Computed values

SnSiO4 [Pnc2] by PBE (remark: doubtful: it includes the strain energy of another functional's geometry) => formation energy referenced to the Pbcn phases of SnO2 and SiO2 96.34 meV atom⁻¹
orthorhombic Ge7SnSi2 [Imm2, #44] by PET-OMat-S (machine-learned potential) => bulk elastic modulus 58 GPa
Fe4Ni [C2/m], (100) surface, 5.8 Å film by PBE => surface energy per unit area 2.7 J m⁻²
NiH [Fm-3m], (001) surface, 11.2 Å film by WC (remark: doubtful) => density of states within about 0.2 eV of the Fermi energy 0.486 states/eV per atom
monoclinic Pt2SeTe3 [Cm, #8], (010) surface plane, 4.0 Å thick by MACE-MPA-0 (machine-learned potential) => surface energy per unit area 0.4 J m⁻²
orthorhombic In3GaP4 [Pmm2, #25], Pb at the In position (Pb_In) (site 2 of 2), +1.5% (001) epitaxial strain, dopant fraction 1/12 by LDA => calculated largest energy gap near the Fermi level 0.261 eV, calculated occupied-unoccupied gap 0.000 eV [experiment: In0.75Ga0.25P (P63mc): band gap 1.6 eV (nanostructure, 10 K, photoluminescence assigned to band-to-band emission)]
CdZnO2 [R3m], (11-20) surface, 6.7 Å film by PBEsol => electron affinity 4.9 eV
rhombohedral TiRh [R-3m, #166], (11-20) surface plane, 5.9 Å thick by PBEsol => nearest-neighbor distance averaged over all atoms 2.527 Å, film thickness (nucleus to nucleus) 4.426 Å, shortest nearest-neighbor distance 2.486 Å
rocksalt silver(I) chloride [Fm-3m, #225] by HSE03 => calculated electronic band gap 2.2 eV [experiment: band gap 3.2 eV (indirect)]
rhombohedral molybdenum(IV) sulfide by PET-MAD-S 1.6+D3(BJ) (machine-learned potential) => average volume per atom 18 A^3/atom [experiment: volume 17.68 Å³/atom (diffraction)]
hexagonal CaEu [P-6m2, #187] by PBE => formation energy from the elements 0.0 eV atom⁻¹
trigonal calcium zirconium oxide (CaZrO3) [P3m1, #156] by rigid-ion Morse (force field) => elastic tensor component C11 221.2 GPa, elastic tensor component C12 272.8 GPa, elastic tensor component C13 94.09 GPa, elastic tensor component C33 141.3 GPa, elastic tensor component C44 81.70 GPa
moganite (silicon dioxide), (001) surface plane, 13.7 Å thick by r²SCAN => nearest-neighbor distance averaged over all atoms 1.586 Å, film thickness (nucleus to nucleus) 12.47 Å, shortest nearest-neighbor distance 1.528 Å
monoclinic Sc2InAl2N5 [Cm, #8], neutral Al monovacancy (V_Al) (6-fold site), relative to the pure elements, supercell of 30 atoms by SevenNet-l3i5 (machine-learned potential) => E_f 5.3 eV
rhombohedral Fe5Ni [R-3m, #166], (11-20) surface plane, 7.8 Å thick by PBE => density of states within about 0.2 eV of the Fermi energy 1.083 states/eV per atom, spin polarization near the Fermi level -56.40 %, largest atomic spin magnetic moment 2.861 Bohr magnetons
tetragonal GaBP2 [P-4m2, #115], Sn at the Ga position (Sn_Ga), 1 out of 8 by PBE => lattice parameter along the a axis 3.513 Å, c 5.230 Å, average distance from the dopant site to its 4 nearest neighbors 2.467 Å, ΔV_atom/V_atom 1.458 %
Mg2Zn6S6SeTe [Cm] by PBE => hole eff. mass (directional harmonic avg.) 0.479 m₀, formation energy referenced to the Cm phases of Zn8S6SeTe and Mg8S6SeTe 29.25 meV atom⁻¹
triclinic diarsenic trisulfide (As2S3) [P-1, #2], two-dimensional (2D) nanosheet, 2-layer stack by PBE+D3(BJ) => electron affinity 3.6 eV
Fe2GeS2Se [Pc], (010) surface, 16.9 Å film by PBEsol (remark: doubtful) => surface energy per unit area 1.4 J m⁻²
Sr2Pb3 [P4/mbm], (100) surface, 16.9 Å film by PBE => work function φ 3.1 eV
orthorhombic lead monoxide (PbO) [Pmn21, #31], two-dimensional (2D) nanosheet, 1 ML by rev-vdW-DF2 => cleaving energy 0.3 J m⁻²
hexagonal YGa3 [P63/mmc, #194], (0001) surface plane, 6.8 Å thick by PBEsol => calculated electronic band gap 0.0 eV
triclinic La8O4Se3S5 [P1, #1] by MACE-MPA-0 (machine-learned potential) => average volume per atom 23 A^3/atom
orthorhombic TaNbP2 [Pmm2, #25], (110) surface plane, 3.5 Å thick by PET-OMAD-S (machine-learned potential) => surface energy per unit area 2.4 J m⁻²